Calculated properties

CuNi5F12 (space group Cmmm) by r2SCAN meta-GGA -> magnetic moment per atom 0.06 μ_B/atom
V5CN4 (space group R-3m), -2% biaxial strain in the (11-20) plane by r2SCAN meta-GGA -> D(E) averaged from about 0.2 eV below to about 0.2 eV above E<sub>F</sub> 0.677 states/eV per atom, strain energy E<sub>s</sub> 13.90 meV per atom, average in-plane stress (σ<sub>xx</sub> + σ<sub>yy</sub>)/2 (tensile > 0) -12.85 GPa
ZrNbO<sub>4</sub> (space group R-3m), uniaxially strained by -2.25% along [11-20] by DFT (PBEsol) -> cell parameter along the c axis 17.49 Å, mass density 6.584 g cm⁻³, mean NN distance 2.146 Å, smallest first-neighbour distance of niobium 2.140 Å, longest Nb–X distance (X = first-shell neighbor) 2.162 Å, average Poisson strain 0.968 %
ordered InTe<sub>0.5</sub>Se<sub>0.5</sub>, freestanding sheet by DFT-LDA (remark: doubtful) -> electron affinity (EA) 4.59 eV
manganese phosphorus trisulfide (space group C2/m), +2% (001) biaxial strain, out-of-plane dimension fixed by r2SCAN meta-GGA -> magnetic moment per atom 0.00 μ_B/atom
ordered Hf<sub>1.5</sub>Ti<sub>1.5</sub>N<sub>2</sub> (space group R32), at p = 4 GPa by r2SCAN meta-GGA -> volume change -1.663 %
Fe<sub>5</sub>Co<sub>2</sub>PtNi<sub>2</sub> (space group P4/mmm) by DFT (PBEsol) -> magnetic moment per atom 1.87 μ_B/atom
Zr<sub>2</sub>Mo<sub>3</sub>C<sub>3</sub>Sn<sub>2</sub> (space group P3m1), at p = 3 GPa by DFT (PBE) -> lattice constant a 3.332 Å, cell parameter along the c axis 18.43 Å, mass density 6.969 g cm⁻³, mean NN distance 2.280 Å, smallest first-neighbour distance of zirconium 2.807 Å, longest Zr–X distance (X = first-shell neighbor) 3.332 Å
HfVN<sub>2</sub> (space group P-6m2) by SevenNet-0 (machine-learned potential) -> ΔE<sub>f</sub> -1.30 eV/atom
MnAuNiIn (space group F-43m) by DFT-LDA -> magnetic moment per atom 1.00 μ_B/atom
Si<sub>5</sub>Sn (space group R32) by PET-MAD-S 1.6 (machine-learned potential) -> isotropic shear modulus μ (Hill approximation) 15.18 GPa, Hill Young's modulus E<sub>H</sub> 42.29 GPa, single-crystal elastic constant C11 75.82 GPa, single-crystal elastic constant C12 47.65 GPa, single-crystal elastic constant C13 80.54 GPa, single-crystal elastic constant C33 140.0 GPa
cubic spinel copper(II) chromite by PBE+U -> maximum spin magnetic moment on a single atom 2.930 Bohr magnetons; vs observed: CuCr2O4 (Fddd): ordered moment = 2.61 μB (for Cr, 2 K, neutron powder diffraction)
Sb3Al3PAs5 (space group P3m1) by DFT-LDA -> atomic volume 26.8 Å^3/atom
Sn<sub>2</sub>Si<sub>6</sub>C<sub>7</sub>Ge (space group P3m1), under biaxial strain of -2% in the (0001) plane by DFT (PBEsol) -> lattice constant a 3.192 Å, cell parameter along the c axis 23.65 Å, mass density 4.476 g cm⁻³, mean NN distance 1.972 Å, smallest first-neighbour distance of silicon 1.844 Å, longest Si–X distance (X = first-shell neighbor) 1.944 Å
Zn<sub>2</sub>Al<sub>2</sub>O<sub>5</sub> (space group P6<sub>3</sub>/mmc), at p = 4 GPa by PBEsol+D3(BJ) -> effective mass of electrons 0.32 m_e
EuZnCl<sub>4</sub> (space group Pnna) by PBE+U -> ΔE<sub>f</sub> -2.22 eV/atom